## rock-salt hafnium carbide, +1% (110) biaxial strain
DFT-r2SCAN results
density of states within about 0.2 eV of the Fermi energy: 0.123 states/eV per atom
orientationally averaged unscreened plasma frequency: 3.667 eV
directionally averaged resistivity–mean free path product: 28.13 10⁻¹⁶ Ω m²
energy difference ΔE with respect to the unstrained lattice: 4.359 meV/atom
avg. in-plane stress (+ = tension): 5.477 GPa

## NiMo [Pm-3m]
DFT-PBEsol results
density of states within about 0.2 eV of the Fermi energy: 1.527 states/eV per atom
orientationally averaged unscreened plasma frequency: 6.832 eV
directionally averaged resistivity–mean free path product: 4.424 10⁻¹⁶ Ω m²

## VNbC [P3m1]
LDA+SOC results
density of states within about 0.2 eV of the Fermi energy: 0.624 states/eV per atom
average Fermi velocity: 2.304 10⁵ m/s

## Hf2ZrC3 [P-3m1]
DFT-r2SCAN results
density of states within about 0.2 eV of the Fermi energy: 0.123 states/eV per atom
orientationally averaged unscreened plasma frequency: 3.536 eV
ħω_p,ab: 3.543 eV
free-carrier plasma energy in the c direction: 3.522 eV
directionally averaged resistivity–mean free path product: 28.84 10⁻¹⁶ Ω m²
product of resistivity and electron mean free path in the ab plane: 28.78 10⁻¹⁶ Ω m²

## NiB (nickel monoboride) [Cmcm], +2% (001) biaxial strain
DFT-PBEsol results
density of states within about 0.2 eV of the Fermi energy: 0.296 states/eV per atom
average Fermi velocity: 4.402 10⁵ m/s
orientationally averaged unscreened plasma frequency: 4.842 eV
directionally averaged resistivity–mean free path product: 11.02 10⁻¹⁶ Ω m²
energy difference ΔE with respect to the unstrained lattice: 8.500 meV/atom
avg. in-plane stress (+ = tension): 8.460 GPa

## B1 yttrium monosulfide
DFT-PBE results
density of states within about 0.2 eV of the Fermi energy: 0.460 states/eV per atom
average Fermi velocity: 8.638 10⁵ m/s
orientationally averaged unscreened plasma frequency: 6.742 eV
directionally averaged resistivity–mean free path product: 9.993 10⁻¹⁶ Ω m²

## rock-salt NbC [Fm-3m], +1.2% uniaxial strain along [110]
DFT-PBE results
density of states within about 0.2 eV of the Fermi energy: 0.367 states/eV per atom
average Fermi velocity: 7.991 10⁵ m/s
orientationally averaged unscreened plasma frequency: 7.508 eV
directionally averaged resistivity–mean free path product: 7.115 10⁻¹⁶ Ω m²

## KCu2Se2 [I4/mmm]
DFT-PBEsol results
density of states within about 0.2 eV of the Fermi energy: 0.514 states/eV per atom
Hill shear modulus: 15.85 GPa
Hill Young's modulus E_H: 41.78 GPa
elastic stiffness coefficient c11: 72.23 GPa
elastic stiffness coefficient c12: 18.02 GPa
elastic stiffness coefficient c13: 31.78 GPa

## CaC2-type lanthanum dicarbide
DFT-PBEsol results
density of states within about 0.2 eV of the Fermi energy: 0.330 states/eV per atom
average Fermi velocity: 7.377 10⁵ m/s
orientationally averaged unscreened plasma frequency: 5.769 eV
ħω_p,ab: 5.372 eV
free-carrier plasma energy in the c direction: 6.490 eV
directionally averaged resistivity–mean free path product: 12.18 10⁻¹⁶ Ω m²

## NaTl-type NaIn, +2.4% (001) biaxial strain
DFT-r2SCAN results
density of states within about 0.2 eV of the Fermi energy: 0.168 states/eV per atom
average Fermi velocity: 7.483 10⁵ m/s
energy difference ΔE with respect to the unstrained lattice: 3.321 meV/atom
avg. in-plane stress (+ = tension): 0.864 GPa

## Heusler ScPd2In [Fm-3m]
MS2 results
density of states within about 0.2 eV of the Fermi energy: 0.470 states/eV per atom
average Fermi velocity: 6.766 10⁵ m/s

## Pt2Al3 [P-3m1], at 5 gigapascals
DFT-PBEsol results
density of states within about 0.2 eV of the Fermi energy: 0.173 states/eV per atom
orientationally averaged unscreened plasma frequency: 5.512 eV
ħω_p,ab: 6.012 eV
free-carrier plasma energy in the c direction: 4.342 eV
directionally averaged resistivity–mean free path product: 16.78 10⁻¹⁶ Ω m²
product of resistivity and electron mean free path in the ab plane: 14.09 10⁻¹⁶ Ω m²

## famatinite Cu3SbS4 [I-42m], at 8 GPa
DFT-r2SCAN results
density of states within about 0.2 eV of the Fermi energy: 0.076 states/eV per atom

## LuC2 (lutetium dicarbide) [I4/mmm], constrained to the YC2 lattice
DFT-PBE results
density of states within about 0.2 eV of the Fermi energy: 0.248 states/eV per atom
average Fermi velocity: 9.633 10⁵ m/s

## ScCu2 [I4/mmm]
DFT-PBE results
density of states within about 0.2 eV of the Fermi energy: 0.387 states/eV per atom
average Fermi velocity: 5.026 10⁵ m/s

## RhO2 [P42/mnm], on the lattice of IrO2
DFT-r2SCAN results
density of states within about 0.2 eV of the Fermi energy: 0.627 states/eV per atom

## antifluorite magnesium stannide [Fm-3m], at 1 gigapascals
DFT-PBEsol results
remark: doubtful
density of states within about 0.2 eV of the Fermi energy: 0.077 states/eV per atom

## CaCuS2 [P4/mmm]
DFT-r2SCAN results
remark: doubtful
density of states within about 0.2 eV of the Fermi energy: 0.244 states/eV per atom

## AgAl [R-3m]
DFT-PBEsol results
density of states within about 0.2 eV of the Fermi energy: 0.279 states/eV per atom
Hill shear modulus: 39.99 GPa
Hill Young's modulus E_H: 106.3 GPa
elastic stiffness coefficient c11: 148.9 GPa
elastic stiffness coefficient c12: 79.19 GPa
elastic stiffness coefficient c13: 72.92 GPa

## TiWAlC [P-6m2]
DFT-PBEsol results
density of states within about 0.2 eV of the Fermi energy: 0.529 states/eV per atom
Hill shear modulus: 127.2 GPa
Hill Young's modulus E_H: 311.2 GPa
elastic stiffness coefficient c11: 353.6 GPa
elastic stiffness coefficient c12: 93.04 GPa
elastic stiffness coefficient c13: 118.1 GPa

## B2 HfOs
DFT-PBEsol results
density of states within about 0.2 eV of the Fermi energy: 0.144 states/eV per atom
Hill shear modulus: 126.8 GPa
Hill Young's modulus E_H: 324.6 GPa
elastic stiffness coefficient c11: 444.3 GPa
elastic stiffness coefficient c12: 146.2 GPa
elastic stiffness coefficient c44: 113.8 GPa

## TiRhAl2 [P-6m2]
WC results
density of states within about 0.2 eV of the Fermi energy: 0.813 states/eV per atom
average Fermi velocity: 3.347 10⁵ m/s

## fcc silver, +1.5% (001) biaxial strain
DFT-PBEsol results
density of states within about 0.2 eV of the Fermi energy: 0.265 states/eV per atom
average Fermi velocity: 14.15 10⁵ m/s
orientationally averaged unscreened plasma frequency: 9.156 eV
ħω_p,ab: 9.161 eV
free-carrier plasma energy in the c direction: 9.148 eV
directionally averaged resistivity–mean free path product: 8.399 10⁻¹⁶ Ω m²
measured: unstrained Ag (Fm-3m): plasma energy 9.2 eV (optical constants), plasma energy 9.01 eV (from infrared optical properties), plasma energy 9.12 eV (Drude model)

## Sc3PbC [Pm-3m]
DFT-PBEsol results
density of states within about 0.2 eV of the Fermi energy: 0.504 states/eV per atom
Hill shear modulus: 82.89 GPa
Hill Young's modulus E_H: 196.9 GPa
elastic stiffness coefficient c11: 229.9 GPa
elastic stiffness coefficient c12: 42.62 GPa
elastic stiffness coefficient c44: 76.41 GPa